## tetragonal MoO12W3 (P4)
PBEsol results
remark: doubtful
hole mass (harmonic mean over directions): 1.790 m_e

## hexagonal SiSn (P63mc), +1% biaxial strain in the (0001) plane
PBE results
remark: without LO-TO splitting
top optical phonon: 332 cm⁻¹

## tetragonal BiKMg (P4/nmm)
PBE0 results
calculated band gap: 1.63 eV
experiment: band gap = 0.02 eV (single crystal, 5.2 K, scanning tunnelling spectroscopy)

## trigonal AlGa2In3N6 (P31m), -3% uniaxial strain along [0001]
PBEsol results
calculated band gap: 0.73 eV

## orthorhombic Ba3O9Ti2Zr (Pmm2), -1% uniaxial strain along [001]
r2SCAN results
remark: doubtful
hole mass (harmonic mean over directions): 1.331 m_e

## orthorhombic CoFe2Pt (Cmcm)
PBEsol results
lattice constant a: 5.697 Å
lattice constant b: 8.410 Å
lattice constant c: 4.072 Å
density: 12.45 g/cm³
mean distance to the nearest neighbour: 2.430 Å
shortest distance from Pt to its first shell of neighbours: 2.535 Å

## cubic Ba2O6TiZr (Fm-3m), at 15 GPa
PBE results
volume: 13.0 Å³ per atom

## Ga2AlBAs4 (Pm), at 1.5 GPa
PBE results
longest distance from B to its first shell of neighbours: 2.234 Å
change in volume: -1.931 %

## tetragonal Al8CoY2 (P4/mmm), at 5 GPa
rSCAN results
density of states within about 0.4 eV of the Fermi level: 0.287 states/eV per atom

## orthorhombic AlB2N3 (Cmc21)
GLLB-SC results
hole mass (harmonic mean over directions): 0.947 m_e

## hexagonal Co3Ge2Na (P6/mmm)
PBE results
largest spin moment on one atom: 0.740 μB

## HfTi2N3 (C2/m), +3% biaxial strain in the (001) plane
PBEsol results
remark: doubtful
energy relative to the unstrained cell: 29.38 meV/atom

## AsGeSe, nanosheet, +2% uniaxial strain in its plane, at right angles to a shortest lattice vector
PBE results
calculated band gap: 1.73 eV

## B20 manganese silicide (P213), +3% uniaxial strain along [110]
PBE results
net moment: 0.49 μB per atom
experiment: unstrained MnSi (P213): saturation moment per atom = 0.2 μB (magnetization measurement)

## Tl-2201 (Tl2201) (I4/mmm)
LDA results
remark: doubtful
density of states within about 0.4 eV of the Fermi level: 0.152 states/eV per atom

## monoclinic Fe2Ni (C2/m), +1% biaxial strain in the (001) plane
PBEsol results
lattice constant a: 13.06 Å
lattice constant b: 2.472 Å
lattice constant c: 4.310 Å
density: 8.617 g/cm³
mean distance to the nearest neighbour: 2.470 Å
shortest distance from Fe to its first shell of neighbours: 2.465 Å

## tetragonal Hg2SeTe (P-4m2), -4.5% uniaxial strain along [001]
LDA results
remark: without LO-TO splitting
top optical phonon: 164 cm⁻¹

## trigonal HfMoSe3Te (P3m1)
PBE+D3(BJ) results
energy of formation: -0.71 eV per atom

## bcc chromium metal
PBE results
volume: 11.6 Å³ per atom
experiment: volume = 11.99 Å³/atom (diffraction)

## monoclinic Br2I2PbSn (Pm)
rev-vdW-DF2 results
remark: doubtful
hole mass (harmonic mean over directions): 2.440 m_e

## Ag2Ga2SeTe3 (Pmm2), at 4.5 GPa
PBE results
remark: doubtful
density of states within about 0.2 eV of the Fermi level: 0.421 states/eV per atom

## alpha-MgNa2Pb
PBE results
remark: doubtful: it includes the strain energy of another functional's geometry
energy of formation: -0.16 eV per atom

## tetragonal O9Pb3SnTi2 (P4/mmm), at 6 GPa
HSEsol results
calculated smallest direct gap: 2.872 eV

## wurtzite InAs (P63mc), +1% biaxial strain in the (11-20) plane, other dimensions held
LDA results
lowest optical phonon at the zone centre (negative if imaginary): 40.67 cm⁻¹

## Cu3Au-type MnNi3, +0.5% biaxial strain in the (111) plane
MACE-MPA-0 (machine-learned potential) results
energy relative to the unstrained cell: 0.703 meV/atom
mean in-plane stress, positive in tension: 1.946 GPa

## AlMoN2 (P-3m1)
PBE results
volume: 9.3 Å³ per atom

## hexagonal Cu2La (P6/mmm), at 3 GPa
PBEsol results
change in volume: -3.882 %

## monoclinic Ir2O7Sr3 (C2/m)
PBEsol results
calculated band gap: 0.00 eV
experiment: Ir2O7Sr3 (Ruddlesden-Popper n=2, Ccce): band gap = 0.1 eV (single crystal, 10 K, reflectance and ellipsometry)

## rhombohedral As3Ga7N3Sb (R3m)
PBE results
lattice constant a: 3.753 Å
lattice constant c: 65.97 Å
density: 5.427 g/cm³
mean distance to the nearest neighbour: 2.180 Å

## vacancy-ordered double perovskite Cs2TeCl6 (Fm-3m), -1.5% uniaxial strain along [110]
LDA results
remark: doubtful
mean electron mass: 0.48 electron masses

## Ge, sheet
GFN1-xTB (tight binding) results
density of states within about 0.2 eV of the Fermi level: 0.080 states/eV per atom
mean in-plane Young's modulus of the sheet: 48.68 N/m

## LuPtSn (P-62m), +1% biaxial strain in the (0001) plane
r2SCAN results
calculated band gap: 0.00 eV